Simulation summary

formula & symmetry & case & method & remark & result & observed \\
\hline
Ag$_{9}$InSnSb & P4mm, no. 99 & [110] axis strained uniaxially by +2.4% & SevenNet-l3i5 (machine-learned potential) & - & volume 19.6 Å³ per atom & - \\
AlPO$_{4}$ & I-4, no. 82 & - & GGA-PBEsol & - & G$_{H}$ 21.52 GPa; Young's modulus E in the Hill approximation 47.30 GPa; elastic stiffness c11 64.55 GPa; elastic stiffness c12 -26.55 GPa; elastic stiffness c13 13.11 GPa & AlPO4 (berlinite, P3121): shear modulus 33 GPa (single crystal, 298 K, isotropic average) \\
La$_{3}$Au$_{4}$ & R-3, no. 148 & - & SevenNet-0 (machine-learned potential) & - & compression modulus 67 GPa & - \\
tetragonal BaFe$_{2}$As$_{2}$ & I4/mmm, no. 139 & biaxially strained by +2.4% in the (001) plane & GGA-PBEsol & - & cell parameter a 4.012 Å; cell parameter along the c axis 12.02 Å; mass density 6.848 g/cm³; average distance from each atom to its closest neighbor 2.528 Å; minimum distance from As to its nearest neighbors 2.313 Å; distance from As to its farthest first-shell neighbor 2.313 Å & unstrained BaFe2As2 (tetragonal ThCr2Si2-type, I4/mmm): a = 3.957, c = 12.969 Å (175 K, neutron powder diffraction) \\
ordered Ge$_{1.5}$Si$_{1.5}$N$_{4}$ & P-6, no. 174 & +3% (0001) biaxial strain, out-of-plane dimension fixed & GGA-PBEsol & doubtful & orientationally averaged effective hole mass (harmonic average) 2.199 m_e; energy relative to the unstrained structure 30.60 meV per atom & - \\
Ta$_{2}$NbW$_{3}$ & Cmmm, no. 65 & biaxially strained by +2% in the (001) plane & GGA-PBEsol & - & volume 16.8 Å³ per atom & - \\
A15 V$_{3}$Ge & Pm-3n, no. 223 & - & revTPSS & - & DOS near E$_{F}$ (about ±0.2 eV) 1.421 states/eV per atom & - \\
Ag$_{2}$MnN$_{2}$ & P-3m1, no. 164 & - & PW91 & - & E$_{f}$ 0.13 eV per atom & - \\
ordered MgCu$_{2}$S$_{1.5}$Te$_{1.5}$ & P3m1, no. 156 & - & PET-OMat-S (machine-learned potential) & without LO-TO splitting & highest phonon wavenumber at q = 0 (without LO–TO splitting) 363 cm⁻¹ & - \\
ordered Mg$_{0.75}$Hg$_{0.25}$S & P3m1, no. 156 & - & PET-OMat-S (machine-learned potential) & - & E$_{f}$ -1.09 eV per atom & - \\
Al2PSb & R-3m & - & PET-OMat-S (machine-learned potential) & - & E$_{f}$ -0.14 eV per atom & - \\
NdZnSbO & P4/nmm & -1.5% biaxial strain in the (001) plane & LDA & - & DOS near E$_{F}$ (about ±0.2 eV) 2.686 states/eV per atom; spin polarization near the Fermi level 95.40 %; largest local spin magnetic moment μ$_{spin}$ 2.953 μB; energy relative to the unstrained structure 4.171 meV per atom; average in-plane stress (tensile positive) -2.098 GPa & - \\